Computed values

| Crystal | Space group | System | Theory | Remark | Result | experimental value |
|---|---|---|---|---|---|---|
| MgSnAl₄O₈ (magnesium tin aluminum oxide) | No. 12 | - | PBE | - | mean electron mass 0.62 electron masses | - |
| Sn2Si3Ge5 | I-4m2 | - | vdW-DF | without LO-TO splitting | top optical phonon 358 cm⁻¹ | - |
| HfZrGe₂O₈ | No. 38 | in the HfZrTi₂O₈ lattice | PBEsol | - | mean distance to the nearest neighbour 1.963 Å; mean distance from the Ge site to its 4 nearest neighbours 1.940 Å | - |
| MgCdZrGeO₆ | No. 146 | - | PBEsol | - | volume 11 Å³ per atom | - |
| molybdenum trisulfide | - | 2D sheet, uniaxial Δa/a0 = -0.75%, with a the shortest lattice vector | HSE06 | doubtful: the cells may differ in a second way, such as a distortion that only some of them made, so their differences needn't come from the stated change | electron affinity 5.1 eV | - |
| GaAlAsSb | No. 160 | in the GaAlPSb lattice | GW (G₀W₀@PBE) | - | calculated band gap 1.0 eV | - |
| CdZnSSe | No. 156 | - | HSE06@PBE | - | calculated smallest direct gap 1.829 eV | Cd0.5Zn0.5S0.5Se0.5 (wurtzite, P63mc): band gap = 2.43 eV (film, 300 K, optical transmission) |
| Sr₂SnNbO₆ (strontium tin niobium oxide) | No. 123 | - | BLYP | - | density of states within about 0.2 eV of the Fermi level 0.081 states/eV per atom | - |
| RbLiTi4O8 | F-43m | - | MACE-MPA-0 (machine-learned potential) | - | bulk modulus 135 GPa | - |
| LuAuGe (lutetium gold germanide) | No. 186 | uniaxial strain ∥ [112̄0]: +1.5% | AM05 | - | energy relative to the unstrained cell 1.806 meV/atom; uniaxial stress, positive in tension 1.872 GPa | - |
| gallium antimonide-I | - | - | PBE+D3(BJ) | - | bulk modulus 50 GPa | bulk modulus = 56.35 GPa (zincblende, single crystal, 300 K) |
| V₂CSi | No. 166 | biaxially strained by +2.25% in the (0001) plane | SevenNet-l3i5 (machine-learned potential) | - | energy relative to the unstrained cell 7.406 meV/atom; mean in-plane stress, positive in tension 4.534 GPa | - |
| ε-indium monoselenide | - | - | HSE06@PBE | - | calculated smallest direct gap 0.940 eV | band gap = 1.31 eV (4 K, near-band-edge photoluminescence peak) |
| La₂FeAlO₆ (lanthanum iron aluminum oxide) | No. 47 | - | rev-vdW-DF2 | - | energy of formation -3.1 eV per atom | - |
| KMgSb (potassium magnesium antimonide) | No. 129 | - | r2SCAN+D4 | - | volume 32 Å³ per atom | volume = 31.65 Å³/atom (diffraction) |
| SnSiO₄ | No. 65 | - | PBEsol | without LO-TO splitting | top optical phonon 826 cm⁻¹ | - |
| In₄Te₂SeS | No. 156 | biaxially strained by -2% in the (0001) plane | PBE+D3(BJ) | - | volume 31 Å³ per atom | - |
| TiVC2 | P4/mmm | - | AM05 | - | density of states within about 0.2 eV of the Fermi level 0.407 states/eV per atom; mean Fermi velocity 4.514 10⁵ m/s | - |
| Ti2MoN3 | Immm | at 4 GPa | r²SCAN | - | volume 10 Å³ per atom | - |
| CdInGaO₄ (cadmium indium gallium oxide) | No. 74 | biaxially strained by -1.5% in the (100) plane | SevenNet-0 (machine-learned potential) | - | volume 13 Å³ per atom | - |
| TaNb₃ intermetallic | No. 225 | - | PBE | - | density of states within about 0.2 eV of the Fermi level 1.416 states/eV per atom; mean Fermi velocity 5.402 10⁵ m/s | - |
| Hf2ZrTiO8 | P2 | +2% biaxial strain in the (001) plane, other dimensions held | PBEsol | - | mean in-plane stress, positive in tension 8.526 GPa | - |
| Nb₃Si₅C₄Ge₄ | No. 6 | - | PBEsol | - | energy of formation 0.1 eV per atom | - |
| AlB2-type scandium diboride | - | uniaxial strain ∥ [11̄00]: -1.5% | PBE | without LO-TO splitting | top optical phonon 816 cm⁻¹ | - |
| rhombohedral antimony | - | biaxially strained by -1% in the (0001) plane | PBEsol | without LO-TO splitting | top optical phonon 139 cm⁻¹ | unstrained Sb (R-3m): highest zone-centre phonon = 155.8 cm⁻¹ (single crystal, 7 K, femtosecond pump-probe reflectivity) |
| rock-salt ZrN | Fm-3m | +4.5% biaxial strain in the (110) plane | LDA | - | density of states within about 0.2 eV of the Fermi level 0.331 states/eV per atom; mean Fermi velocity 9.894 10⁵ m/s | - |
| copper(II) iodide | No. 123 | - | MACE-MPA-0 (machine-learned potential) | doubtful: it includes the strain energy of another functional's geometry | energy of formation -0.1 eV per atom | - |
| Si₃C₂Ge | No. 119 | - | LDA | - | lowest optical phonon at the zone centre (negative if imaginary) 132.4 cm⁻¹ | - |
| chalcopyrite copper indium telluride | - | - | PW91 | - | volume 31 Å³ per atom | volume = 29.33 Å³/atom (diffraction) |
| nickel oxide | No. 166 | uniaxial strain ∥ [0001]: +2.4% | revPBE | doubtful: the k-points may have missed a band edge, or a crossing of bands | mean electron mass 0.99 electron masses | - |
| Al₅C₃N | No. 194 | uniaxial strain ∥ [0001]: +1% | PET-MAD-S 1.6 (machine-learned potential) | - | energy relative to the unstrained cell 0.988 meV/atom; uniaxial stress, positive in tension 2.873 GPa | - |
| Sn₄S₅Se₃ | - | 2D sheet, in-plane εxx = εyy = +4.8% | PBEsol | doubtful | ionization potential 6.5 eV | - |